Calculated properties

Q: What does PW91 give for trigonal Al$_2$SrSi$_2$ (P-3m1)?
A: The energy of formation is -0.4 eV/atom.

In the lab, unstrained GeO2 (P42/mnm) shows a C33 of 599.4 GPa (single crystal, ultrasonics) and a C44 of 161.5 GPa (single crystal, ultrasonics). In the lab, unstrained GeO2 (rutile, P42/mnm) shows a longitudinal speed of sound of 8.56 km/s (293 K, Hill average of single-crystal elastic constants, ultrasonic pulse) and a transverse speed of sound of 4.9 km/s (298 K). In the lab, unstrained GeO2 (tetragonal, P42/mnm) shows a Poisson's ratio of 0.26 and a Debye temperature of 870 K.
Task: estimate the r2SCAN result for rutile GeO$_2$ (P4$_2$/mnm) (on the lattice of VO2).
Answer: elastic constant C33 589.6 GPa, elastic constant C44 136.4 GPa, Poisson's ratio (Hill average) 0.209, longitudinal speed of sound in a polycrystal 7.761 km/s, transverse speed of sound in a polycrystal 4.706 km/s and elastic Debye temperature 725.4 K

Task: estimate the PET-MAD-S 1.6 (machine-learned potential) result for monoclinic Cu$_3$Ni$_2$ (C2/m).
Answer: volume 11 Å³/atom

Q: What does LDA give for monoclinic SiGe$_2$N$_4$ (P2$_1$/m) (+1% biaxial strain in the (001) plane)?
A: The calculated band gap is 2.8 eV.

Task: estimate the PBE result for YAlN2 (Cm) (on the lattice of InAlN2).
Answer: mean distance to the nearest neighbour 1.971 Å and mean distance from the Y site to its 4 nearest neighbours 2.209 Å

Q: What does PBE give for rhombohedral Ni$_9$Lu$_4$As$_5$ (R-3m)?
A: The lattice constant a is 5.226 Å and the lattice constant c is 34.23 Å.

Q: What does SCAN give for orthorhombic BiAs$_3$Se$_2$Te$_4$ (Imm2)?
A: The density of states within about 0.2 eV of the Fermi level is 0.495 states/eV per atom.

Task: estimate the PBEsol result for monoclinic ZrSi$_5$Ge$_6$ (C2).
Answer: density 4.103 g/cm³, mean distance to the nearest neighbour 2.418 Å, lattice constant a 12.66 Å, lattice constant b 5.701 Å, lattice constant c 7.872 Å and β of the conventional cell 108.1 °

Q: What does PBE+U give for rhombohedral Os$_2$VBa$_4$O$_{12}$ (R-3m)?
A: The largest spin moment on one atom is 1.640 μB.

Q: What does GFN1-xTB (tight binding) give for trigonal WSi$_3$C$_4$ (P3m1) (+2.25% biaxial strain in the (0001) plane, other dimensions held)?
A: The density of states within about 0.4 eV of the Fermi level is 0.213 states/eV per atom.

Q: What does PBE give for tetragonal InYN$_2$ (P4/mmm) (remark: doubtful)?
A: The density of states within about 0.2 eV of the Fermi level is 0.022 states/eV per atom.

Task: estimate the PET-MAD-S 1.6 (machine-learned potential) result for orthorhombic ordered Hf$_{0.5}$Ti$_{0.5}$Si$_2$ (Amm2) (-1.5% uniaxial strain along [001]).
Answer: volume 15 Å³/atom

Q: What does PBE give for cubic PbHfSrBaO$_6$ (F-43m)?
A: The calculated band gap is 2.5 eV.

Q: What does PET-MAD-S 1.6 (machine-learned potential) give for Zn3S2Se (P3m1)?
A: The volume is 21 Å³/atom.

Q: What does mBJ give for tetragonal AlInScN$_3$ (I4mm) (+1.5% biaxial strain in the (001) plane, other dimensions held)?
A: The calculated band gap is 1.8 eV.

Q: What does SevenNet-0 (machine-learned potential) give for trigonal AlTi$_2$La$_3$O$_9$ (P-3m1) (+3% shear strain between [0001] and [11-20])?
A: The energy relative to the unstrained cell is -2.921 meV/atom and the shear stress is 1.835 GPa.

As measured, HfS3 (monoclinic ZrSe3-type, P21/m) has a = 5.114, b = 3.608, c = 8.974 Å (powder XRD, on the paper's own axes). As measured, unstrained HfS3 (P21/m) has a density of 5.7 g/cm³.
Task: estimate the PBE+D3(BJ) result for HfS3 (P21/m) (+3% biaxial strain in the (001) plane).
Answer: lattice constant a 5.197 Å, lattice constant b 3.680 Å, lattice constant c 8.725 Å, density 5.512 g/cm³, mean distance to the nearest neighbour 2.337 Å and shortest distance from S to its first shell of neighbours 2.083 Å

Q: What does GFN1-xTB (tight binding) give for Ti2CN (Pmmn) (+1.6% uniaxial strain along [010])?
A: The energy relative to the unstrained cell is 2.545 meV/atom and the uniaxial stress, positive in tension is 4.908 GPa.

Task: estimate the r2SCAN result for SnCdS2 (P4/mmm).
Answer: density of states within about 0.2 eV of the Fermi level 0.157 states/eV per atom

Task: estimate the LDA result for hexagonal CaLiP (P-62m) (-1% biaxial strain in the (0001) plane).
Answer: mean electron mass 0.34 m_e

Q: What does vdW-DF-cx give for tetragonal Zn$_2$Na$_2$CSe (P4mm) (+2.4% uniaxial strain along [001])?
A: The mean electron mass is 0.12 m_e.

Q: What does PBE give for orthorhombic Zr$_2$HfBa$_3$O$_9$ (Cmmm) (+1% biaxial strain in the (001) plane)?
A: The longest distance from O to its first shell of neighbours is 2.144 Å and the strain normal to the (001) plane is -0.521 %.

Task: estimate the PBEsol result for tetragonal TaGe$_2$ (I4/mmm).
Answer: density of states within about 0.2 eV of the Fermi level 0.273 states/eV per atom and mean Fermi velocity 7.903 10⁵ m/s

Task: estimate the PBE result for orthorhombic In$_2$Ag$_2$Au (Aea2) (at 4 GPa) (remark: doubtful).
Answer: density of states within about 0.2 eV of the Fermi level 0.372 states/eV per atom